{"compound": "Ga4Al3NAs6", "space_group": "R3m", "method": "r²SCAN0", "calculated bandgap energy [eV]": 1.3}
{"compound": "Cd2Zn3S3Te2", "space_group": "R3m", "method": "r²SCAN", "E_f [eV/atom]": -0.7}
{"compound": "anatase TiO2", "space_group": "I41/amd", "system": "+1.6% biaxial strain in the (001) plane, other dimensions held", "method": "GFN1-xTB (tight binding)", "strain energy [meV per atom]": 5.580, "⟨σ∥⟩ (tension positive) [GPa]": 5.228}
{"compound": "orthorhombic RuB2", "measured": "volume = 8.97 Å³/atom (diffraction)", "method": "vdW-DF3-opt1", "V/N [A^3/atom]": 9}
{"compound": "Li2SnF6", "space_group": "P-31m", "method": "r²SCAN", "V/N [A^3/atom]": 11}
{"compound": "Ga4NP2As", "space_group": "Cm", "system": "+1.2% biaxial strain in the (001) plane", "method": "SevenNet-0 (machine-learned potential)", "lowest q = 0 optical phonon frequency ν_opt (minus sign if imaginary) [cm^-1]": 68.32}
{"compound": "ordered Ga0.75Al0.25N", "space_group": "P-43m", "system": "+0.8% biaxial strain in the (001) plane", "method": "GFN1-xTB (tight binding)", "strain energy [meV per atom]": 0.749, "⟨σ∥⟩ (tension positive) [GPa]": 1.153}
{"compound": "BSeCl", "space_group": "Amm2", "system": "+2% uniaxial strain along [010], other dimensions held", "method": "HISS", "calculated direct gap Eg,dir [eV]": 3.379}
{"compound": "BiGeSbSe4", "space_group": "R3m", "method": "r²SCAN", "hole effective mass (harmonic mean over directions) [m₀]": 0.327}
{"compound": "rutile-type ZrO2", "system": "+2% biaxial strain in the (001) plane", "measured": "unstrained ZrO2 (monoclinic, P21/c): smallest direct gap = 5.3 eV (electron energy loss spectroscopy)", "method": "HSE12s", "calculated direct gap Eg,dir [eV]": 5.447}
{"compound": "lanthanum manganese zinc nitride La6MnZnN2", "space_group": "I4/mmm", "method": "HSE03", "density of states within about 0.4 eV of the Fermi energy [states/eV per atom]": 0.691, "spin polarization near EF [%]": -7.45, "highest spin moment of any atom [μB]": 4.807}
{"compound": "silver zinc indium oxide AgZn2InO4", "space_group": "I-42m", "system": "-3% uniaxial strain along [110]", "method": "PBEsol+U", "strain energy [meV per atom]": 3.494, "axial stress under uniaxial loading (tensile positive) [GPa]": -2.752}
{"compound": "RbGeO6I", "space_group": "P312", "method": "PBEsol+D3(BJ)", "total (electronic + ionic) dielectric constant": 7}
{"compound": "strontium magnesium silicide SrMg2Si2", "space_group": "I4/mmm", "method": "SevenNet-l3i5 (machine-learned potential)", "V/N [A^3/atom]": 23}
{"compound": "LuScTe2BrCl", "space_group": "Pmm2", "method": "SevenNet-l3i5+D3(BJ) (machine-learned potential)", "remark": "without LO-TO splitting", "highest optical phonon frequency at Γ [cm^-1]": 260}
{"compound": "Nb2Pt intermetallic", "space_group": "I4/mcm", "system": "on the lattice of Nb2Co", "method": "AM05", "density of states within about 0.2 eV of the Fermi energy [states/eV per atom]": 0.887}
{"compound": "lanthanum nickel zinc germanide LaNiZnGe2", "space_group": "I-4m2", "method": "SCAN+rVV10", "density of states within about 0.2 eV of the Fermi energy [states/eV per atom]": 0.279}
{"compound": "Li2Ba2ZrS5", "space_group": "C2/m", "system": "+1% biaxial strain in the (001) plane", "method": "DSH", "calculated bandgap energy [eV]": 2.5}
{"compound": "ordered MgSe0.2Te0.8", "space_group": "I-4m2", "method": "HSE", "calculated bandgap energy [eV]": 3.1}
{"compound": "ordered Sr0.5Ca1.5Cu", "space_group": "P4mm", "method": "GGA-PBEsol", "E_f [eV/atom]": 0.0}
{"compound": "vanadium telluride V2Te", "space_group": "P4/nmm", "method": "HSE03+SOC", "calculated bandgap energy [eV]": 0.0}
{"compound": "copper indium gallium oxide Cu2InGaO4", "space_group": "P2/m", "method": "vdW-DF-C09", "E_f [eV/atom]": -1.3}
{"compound": "Ga2Al5As5Bi2", "space_group": "R3m", "method": "r²SCAN", "remark": "without LO-TO splitting", "highest optical phonon frequency at Γ [cm^-1]": 369}
{"compound": "iron gallium silicide Fe3GaSi2", "space_group": "P6/mmm", "method": "HSE12", "density of states within about 0.4 eV of the Fermi energy [states/eV per atom]": 0.246, "highest spin moment of any atom [μB]": 2.779}
{"compound": "tin lead silicide Sn2PbSi", "space_group": "P-6m2", "system": "on the lattice of Sn2GeSi", "method": "r²SCAN", "mean nearest-neighbour (NN) spacing [angstrom]": 2.565, "⟨d⟩ from the Pb site to its 4 NNs [angstrom]": 2.722}
{"compound": "Y2HfTi3Ir4 intermetallic", "space_group": "C222", "system": "-1.6% uniaxial strain along [100]", "method": "GGA-PBEsol", "density of states within about 0.2 eV of the Fermi energy [states/eV per atom]": 0.972, "strain energy [meV per atom]": 2.185, "axial stress under uniaxial loading (tensile positive) [GPa]": -2.163}
{"compound": "TaMo3 intermetallic", "space_group": "Immm", "method": "OFR2", "density of states within about 0.4 eV of the Fermi energy [states/eV per atom]": 0.501}
{"compound": "NaLuPoTe", "space_group": "R-3m", "system": "2 + 2 superlattice", "method": "r²SCAN+D3(BJ)-ATM+SOC", "E_f [eV/atom]": -1.3}
{"compound": "CaPtAs2O8", "space_group": "C2/m", "method": "r²SCAN", "remark": "doubtful: two programs disagree under PBEsol", "mean nearest-neighbour (NN) spacing [angstrom]": 1.769}
{"compound": "Rb2SrMgBi2", "space_group": "P-4m2", "method": "mBJ", "CBM effective mass [m₀]": 0.17}
{"compound": "β-V2O5", "method": "r²SCAN+D3(BJ)", "lowest q = 0 optical phonon frequency ν_opt (minus sign if imaginary) [cm^-1]": 97.56}
{"compound": "Ti3NbZn2 intermetallic", "space_group": "P4/mmm", "method": "r²SCAN", "V/N [A^3/atom]": 16}